Task: estimate the DFT (PBE) result for F6 La1 Sc1 (space group #164) (remark: without LO-TO splitting).
Answer: highest Γ-point phonon frequency 550 cm⁻¹

Q: What does PBE+D3 give for cubic Cs$_{2}$AgSbCl$_{6}$?
A: The calculated lowest direct band-gap energy E$_{dir}$ is 2.385 eV.

Measurements on BaTiO3 (P4mm) at ambient pressure find a volume of 12.86 Å³/atom (diffraction).
Q: What does DFT (PBEsol) give for tetragonal BaTiO$_{3}$ (space group #99) (under 2 GPa pressure)?
A: The cell volume per atom is 12.5 Å3/atom.

Q: What does PET-OMat-S (machine-learned potential) give for I1 Ni2 P1 (space group #187)?
A: The softest optical mode frequency at q = 0 (negative if unstable) is 45.80 cm⁻¹.

Q: What does DFT (PBEsol) give for Ba3 O9 Ti2 Zr1 (space group #25) (uniaxial strain ∥ [010]: -0.8%)?
A: The strain energy E$_{s}$ is 0.728 meV/atom and the tension-positive uniaxial stress is -2.024 GPa.

Q: What does DFT (PBE) give for S2 Sn1 (space group #205)?
A: The cell volume per atom is 21.8 Å3/atom.

Task: estimate the r2SCAN meta-GGA result for SrMgSe2 (space group P4/mmm).
Answer: unit cell dimension a 4.211 Å, unit-cell edge length c 5.950 Å, calculated density 4.248 g/cc and mean NN distance 2.975 Å

Q: What does DFT-LDA give for In2 Se1 Te1 (space group #160)?
A: The modulus of rigidity (Hill average) is 16.60 GPa, the E$_{VRH}$ is 42.33 GPa, the elastic stiffness c11 is 65.19 GPa, the elastic stiffness c12 is 22.42 GPa, the elastic stiffness c13 is 17.99 GPa and the elastic stiffness c33 is 42.58 GPa.

Task: estimate the HSE06@PBE result for Ba2AlTaO6 (space group P4/mmm).
Answer: calculated lowest direct band-gap energy E$_{dir}$ 3.107 eV

Q: What does DFT (PBEsol) give for α-KHF$_{2}$ (+1.5% strain along the [110] axis, no transverse cell relaxation)?
A: The low-frequency dielectric constant is 6.3.

Task: estimate the r2SCAN meta-GGA result for Ge1 O3 Zr1 (space group #38).
Answer: formation energy -2.53 eV/atom

Task: estimate the SevenNet-l3i5+D3(BJ) (machine-learned potential) result for Al2CO (space group Ima2).
Answer: bulk modulus K 174 GPa

Q: What does BLYP give for a sheet of Sn2BiNbO6 (+3.2% biaxial strain in its plane)?
A: The E$_{vac}$ − E$_{CBM}$ is 2.63 eV.

Q: What does PW91 give for Au4 C1 Sr1 Te1 (space group #160) (remark: doubtful: it includes the strain energy of another functional's geometry)?
A: The formation energy is 0.25 eV/atom.

Task: estimate the DFT (PBEsol) result for Na3H6TaO7 (space group R3) (+2.4% biaxial strain in the (0001) plane, other dimensions held).
Answer: effective mass of electrons 0.54 m₀

Q: What does DFT (PBEsol) give for ε-FeSi?
A: The cell volume per atom is 10.8 Å3/atom.